First-principles data

Ti4AgBi (Cmmm) | r2SCAN | average Ti Bader charge: 0.57 e | average Ag Bader charge: -1.09 e | average Bi Bader charge: -1.19 e
La2Ir4InGa3 (P-4m2) | r2SCAN | partial DOS of La 5d states at E_F per eV and La atom: 0.41 | partial DOS of La 4f states at E_F per eV and La atom: 0.062 | partial DOS of Ir 5d states at E_F per eV and Ir atom: 0.32 | partial DOS of In 5s states at E_F per eV and In atom: 0.062 | partial DOS of In 5p states at E_F per eV and In atom: 0.35 | partial DOS of Ga 4s states at E_F per eV and Ga atom: 0.056
TiNbFe₂ (P4/mmm, #123) | r2SCAN | average volume of titanium atoms by Bader partitioning: 10.3 Å3 | average volume of niobium atoms by Bader partitioning: 14.4 Å3 | average volume of iron atoms by Bader partitioning: 15.7 Å3
Y2Cu3Sn6 (I4mm) | r2SCAN | plasma frequency: 4.19 eV | v_F,rms: 7.30 ×10⁵ m/s | ρ·λ: 21.7 ×10⁻¹⁶ Ω m² | minimum unscreened plasma frequency: 3.07 eV | plasma frequency along the direction where it is highest: 4.65 eV | ρ_0λ along the best axis: 18.1 ×10⁻¹⁶ Ω m²
MnPdRhS₄ (Imma, #74) | r2SCAN | logarithmic volume derivative of the magnetic moment: 1.61 | bulk modulus B: 103 GPa
SrSn₄Te₆ (P1, #1) | r2SCAN+rVV10 | centre of gravity of the occupied Te 5p states with respect to the top of the valence band: -2.54 eV
NaSr₃OsO₆ (R3̄c, #167) | r2SCAN | Néel transition temperature: 75 K | magnetic transition temperature (MFA): 101 K | T_CW: -116 K | magnon bandwidth: 19 meV | maximum magnon propagation speed: 11 km s⁻¹ | lowest spin-wave speed c_min: 8.5 km s⁻¹
TaFeB₃ (Cmcm, #63) | r2SCAN | calculated band-gap energy (incl. SOC): 0.00 eV
PdRhVS₄ (Imma, #74) | r2SCAN | ρλ along the worst axis: 28.1 ×10⁻¹⁶ Ω m² | spin polarization of the current: -3 %
VOF3 (P41) | r2SCAN | volume: 12.3 Å^3/atom; vs experiment: VOF3 (P21/c): volume 13.02 Å³/atom (183 K, diffraction)
Ca₂Cu₄AgGe₃ (P4̄m2, #115) | r2SCAN | bare intraband plasma frequency ħω_p: 4.95 eV | unscreened plasma energy (minimum over polarisation directions): 3.85 eV | lowest bulk plasmon energy: 13.47 eV | quasi-static Q_LSPR (−ε_1/ε_2) at 633 nm: 0.84 | solar absorptivity of the opaque material: 36 % | fraction of daylight transmitted by a 10-nm-thick film: 42 %
CuGeO3 (R-3) | HSE06 | calculated direct band gap: 4.31 eV; vs experiment: band gap 3.47 eV (dehydrated dioptase type, powder, 300 K, UV-VIS reflectance)